Simulation summary

| formula | space group | functional | bulk modulus [GPa] | expt. |
|---|---|---|---|---|
| sodium chlorate | P2_13, no. 198 | revTPSS | 21 | bulk modulus = 24.6 GPa (isothermal) |
| thoria | Fm-3m, no. 225 | optB88-vdW | 193 | bulk modulus = 193 GPa (fluorite, single crystal, from stiffness constants) |
| orthorhombic calcium tin oxide | - | vdW-DF2 | 130 | bulk modulus = 162.6 GPa (single crystal, single-crystal X-ray diffraction under pressure) |
| cubic diamond (carbon) | - | BEEF-vdW | 430 | bulk modulus = 445 GPa (diamond, adiabatic) |
| C15 NbCr2 | Fd-3m, no. 227 | r2SCAN+D4 | 246 | bulk modulus = 229.4 GPa (experiment quoted from Chu et al. 1995) |
| hcp zinc | - | r2SCAN+D4, Reuss's bound, as under hydrostatic pressure | 74 | bulk modulus = 72 GPa (293 K) |
| paraguanajuatite (bismuth(III) selenide) | - | SCAN | 27 | bulk modulus = 53 GPa (rhombohedral tetradymite, 300 K, high-pressure powder XRD) |
| AlB2-type MgB2 | P6/mmm | MS2 | 155 | bulk modulus = 155 GPa (hexagonal MgB2 (AlB2 type), powder, 300 K, synchrotron x-ray diffraction in diamond anvil cell) |
| perovskite potassium magnesium trifluoride | Pm-3m, no. 221 | r2SCAN+D3 | 81 | bulk modulus = 75.1 GPa (adiabatic) |
| α-nickel monosulfide | P6_3/mmc, no. 194 | DFT-PBEsol | 160 | bulk modulus = 156 GPa (NiAs type, isothermal, powder XRD) |
| europium difluoride | Fm-3m, no. 225 | vdW-DF3-opt2 | 74 | bulk modulus = 64.4 GPa (fluorite, 300 K, adiabatic, ultrasonic pulse) |
| rock salt strontium telluride | Fm-3m, no. 225 | HSEsol | 36 | bulk modulus = 40 GPa (powder, high-pressure X-ray diffraction) |
| corundum-type vanadium(III) oxide | R-3c, no. 167 | DFT-HSE06 | 227 | bulk modulus = 173.5 GPa |
| europium iron garnet | Ia-3d, no. 230 | DFT-PBE | 127 | bulk modulus = 155 GPa (garnet, single crystal, 298 K, from single-crystal stiffnesses) |
| hexagonal rhenium diboride | - | DFT-PBE | 340 | bulk modulus = 360 GPa (hexagonal ReB2, synchrotron powder XRD in diamond anvil cell) |
| europium | Im-3m, no. 229 | revPBE+D3 | 15 | Eu (bcc, Im-3m): bulk modulus = 8.3 GPa (300 K) |
| europium iridium germanide EuIrGe3 | I4mm, no. 107 | BLYP | 73 | bulk modulus = 101.4 GPa (powder, synchrotron XRD in neon) |
| skutterudite rhodium triantimonide | - | B3LYP | 86 | bulk modulus = 95 GPa (skutterudite, powder, 298 K, Birch fit below 10 GPa, B0' fixed at 6, high-pressure XRD) |
| titanium beryllide | I4/mmm, no. 139 | rev-vdW-DF2 | 127 | bulk modulus = 123 GPa |
| Ca3Cr2Si3O12 | Ia-3d | PBE+D3 | 151 | bulk modulus = 162 GPa (300 K, Brillouin scattering) |
| Na3Li(SO4)2·6H2O | R3c, no. 161 | BLYP | 27 | - |
| calcium magnesium metasilicate diopside | - | revTPSS | 108 | bulk modulus = 114.6 GPa (Brillouin scattering) |
| D024 TiNi3 | - | r2SCAN+D3 | 223 | - |
| rock salt europium(II) selenide | Fm-3m, no. 225 | DFT-HSE06 | 44 | bulk modulus = 52 GPa (298 K) |